Calculations on orthorhombic Mn2SiB (Pmn21) (in the unit cell of Mn2GaB) with PBEsol yield a DOS within ~0.2 eV of EF of 0.755 states/eV per atom, a spin polarisation near the Fermi level of -20.69 % and a maximum local spin moment of 1.945 μB. With PBE, we obtain for GaVO4 (Pmc21) a calculated minimum direct band gap of 1.436 eV. With PBE, we obtain for orthorhombic ordered Sc0.5In0.5N (Pmm2) an effective mass of electrons of 0.29 m_e. Calculations on orthorhombic La2WO6 (P212121) (-1% [010] uniaxial strain) with r2SCAN yield a longest La bond length in the first coordination shell of 2.684 Å and an average Poisson strain of 0.309 %. With PBE+D3, we obtain for monoclinic ordered Ga0.5Al0.5N (Cm) (ordered, space group Cm, 44% unlike pairs) (remark: doubtful: it includes the strain energy of another functional's geometry) an E_f of -1.02 eV atom⁻¹. With PBE, we obtain for Mn3PtNi8 (P4/mmm) (+1.2% biaxial strain in the (001) plane) a DOS within ~0.4 eV of EF of 1.013 states/eV per atom, a spin polarisation near the Fermi level of -1.78 %, a maximum local spin moment of 3.404 μB, an energy difference ΔE with respect to the unstrained lattice of 2.285 meV/atom and a mean in-plane stress (negative in compression) of 2.656 GPa. With PET-MAD-S 1.6 (machine-learned potential), we obtain for rhombohedral ordered Cd0.2Mg0.8S0.6Se0.4 (R3m) a mean atomic volume of 24.7 Å3/atom. With r2SCAN, we obtain for hexagonal ReSSe (P63mc) a DOS within ~0.2 eV of EF of 0.704 states/eV per atom. With LAK, we obtain for MoFeCdAl9 (P-6m2) a DOS within ~0.4 eV of EF of 0.366 states/eV per atom. With PBE, we obtain for HfZrO4 (Pc) (+1% uniaxial strain along [100], other dimensions held) a mean NN distance of 2.096 Å, a minimum first-shell distance around Zr of 2.059 Å and a longest Zr bond length in the first coordination shell of 2.306 Å. Calculations on orthorhombic KNbO3 (Amm2) with LDA yield a mean atomic volume of 12.5 Å3/atom. In the lab, KNbO3 (Amm2) shows a volume of 12.94 Å³/atom (diffraction). Calculations on trigonal MgMnTe2 (P-3m1) with PBEsol (remark: not the ground state) yield a maximum local spin moment of 4.190 μB. With PBEsol+U, we obtain for orthorhombic BaCoSO (Cmcm) (+2% (100) biaxial strain) a maximum local spin moment of 2.618 μB. As measured, unstrained BaCoSO (orthorhombic, BaZnSO type, Cmcm) has an ordered moment of 2.75 μB (for Co, neutron powder diffraction). With LDA, we obtain for Sr2Br3I (P-6m2) (+2.25% biaxial strain in the (10-10) plane, other dimensions held) a hole eff. mass (directional harmonic avg.) of 2.669 m_e and a mean in-plane stress (negative in compression) of 1.210 GPa. Calculations on NiMn2Se4 (Fd-3m) (-0.75% uniaxial strain along [001]) with SevenNet-0 (machine-learned potential) yield a mean atomic volume of 18.0 Å3/atom. Calculations on Pb2CoVO6 (C2/m) with r2SCAN yield a net magnetization of 0.00 μB/atom. Calculations on tetragonal AlNbO4 (I-4m2) with SevenNet-l3i5 (machine-learned potential) yield a c44 of 48.61 GPa, an isotropic Poisson ratio (VRH) of 0.348, a longitudinal wave velocity of the polycrystalline aggregate of 7.608 km/s, a polycrystalline shear wave velocity of 3.676 km/s and a Debye temperature from elastic constants of 538.6 K. With LDA, we obtain for Cr2Fe2Ni (Fmm2) a density of states at the Fermi level of 0.967 states/eV per atom, a spin polarisation near the Fermi level of 0.10 % and a maximum local spin moment of 2.277 μB. With PBE+D3(BJ), we obtain for monoclinic Hf2VS6 (C2/m) (+2.4% (010) biaxial strain) a DOS within ~0.2 eV of EF of 0.455 states/eV per atom, a spin polarisation near the Fermi level of 95.18 %, a maximum local spin moment of 1.013 μB, an energy difference ΔE with respect to the unstrained lattice of 6.281 meV/atom and a mean in-plane stress (negative in compression) of 2.145 GPa. Calculations on C40 WSi2 with PBEsol yield a G_VRH of 158.1 GPa, a VRH-averaged elastic modulus E of 387.4 GPa, a c11 of 453.5 GPa, a c12 of 86.56 GPa, a c13 of 148.6 GPa and a c33 of 440.6 GPa. As measured, WSi2 (I4/mmm) has a shear modulus of 204 GPa and a Young's modulus of 468 GPa. With PBE, we obtain for orthorhombic Mn3CoNi2P3 (Amm2) a mean atomic volume of 11.5 Å3/atom. With PET-OMAD-S (machine-learned potential), we obtain for hexagonal V2WC3 (P-62c) (remark: without LO-TO splitting) a highest-frequency Γ mode without LO–TO splitting of 772 1/cm. Calculations on orthorhombic ordered Hf0.5Zr0.25Ti0.25O2 (C222) (+1% (001) biaxial strain) with r2SCAN yield an energy difference ΔE with respect to the unstrained lattice of 1.627 meV/atom and a mean in-plane stress (negative in compression) of 1.936 GPa. Calculations on Ruddlesden–Popper Sr2FeO3F (+1% (001) biaxial strain) with r2SCAN yield a maximum local spin moment of 3.968 μB.